First-principles data

formula & symmetry & case & method & remark & result & measured \\
\hline
Bi4SSeTe4 & R3m, no. 160 & uniaxially strained by -1% along [11-20] & BEEF-vdW & - & calculated E$_{g}$ 0.25 eV & - \\
CuCs$_{2}$BrCl$_{6}$ & I4/mmm, no. 139 & - & PET-OMAD-S (machine-learned potential) & - & formation energy from the elements -1.10 eV atom⁻¹ & - \\
HgPtSr2 & R3m & - & hybrid DFT (HSE06) & doubtful & average v$_{F}$ 5.686 10⁵ m/s & - \\
HfPbO4 & Cmmm & - & TM & - & atomic volume 13.4 A^3/atom & - \\
Al$_{7}$NSb$_{6}$ & I$\bar{4}$m2, no. 119 & - & DFT (PBEsol) & - & formation energy from the elements -0.07 eV atom⁻¹ & - \\
SnHf$_{2}$O & Cc, no. 9 & - & DFT (PBEsol) & doubtful: it relaxed to a cell whose proportions differ from the given one's by over 8% & electronic DOS in a window of about ±0.2 eV centered on the Fermi energy 0.277 states/eV per atom; G$_{VRH}$ 49.59 GPa; polycrystalline Young's modulus (Hill) 132.7 GPa; Voigt-Reuss-Hill Poisson ratio ν$_{VRH}$ 0.338; longitudinal sound speed in the polycrystalline material 4.205 km/s; transverse sound velocity v$_{t}$ of the polycrystalline aggregate 2.081 km/s & - \\
KCN$_{5}$O$_{2}$ & Cc, no. 9 & (001)-plane biaxial strain: -1.5% & hybrid DFT (HSE06) & - & calculated E$_{g}$ 4.37 eV & - \\
Pb2MnWO6 & Fm-3m & - & hybrid DFT (HSE06) & doubtful: it includes the strain energy of another functional's geometry & formation energy from the elements -1.70 eV atom⁻¹ & - \\
GaTaO4 & Pnc2 & - & SevenNet-l3i5 (machine-learned potential) & - & total energy with respect to the P2/c-ordered phase 23.61 meV atom⁻¹ & - \\
Sr2CaIrSe6 & P21/c & - & MACE-MPA-0 (machine-learned potential) & - & G$_{VRH}$ 9.04 GPa; polycrystalline Young's modulus (Hill) 24.90 GPa; Voigt-Reuss-Hill Poisson ratio ν$_{VRH}$ 0.377; longitudinal sound speed in the polycrystalline material 2.910 km/s; transverse sound velocity v$_{t}$ of the polycrystalline aggregate 1.293 km/s; Debye temperature from elastic wave velocities 144.7 K & - \\
PdSi (palladium monosilicide) & P6$_{3}$/mmc, no. 194 & at p = 3 GPa & DFT (r2SCAN) & - & K$_{0}$ 175 GPa & - \\
1T-molybdenum diselenide & - & - & DFT (PBEsol) & - & atomic volume 20.0 A^3/atom & - \\
MoReVNbB$_{4}$ & Amm2, no. 38 & - & LAK & - & electronic DOS in a window of about ±0.4 eV centered on the Fermi energy 0.400 states/eV per atom & - \\
MgBe2S3 & Cc & - & PET-MAD-S 1.6 (machine-learned potential) & - & formation energy from the elements -1.34 eV atom⁻¹ & - \\
Al8Pb & I4/mmm & - & PET-MAD-S 1.6 (machine-learned potential) & - & atomic volume 17.8 A^3/atom & - \\
Bi$_{2}$O$_{2}$Se (bismuth oxyselenide) & I4/mmm, no. 139 & [001]–[100] shear strain: +2.25% & HISS+SOC & doubtful & directionally averaged hole effective mass (harmonic mean) 0.454 m₀ & unstrained Bi2O2Se (I4/mmm): hole mass 0.3 m_e (single crystal, transverse, ARPES) \\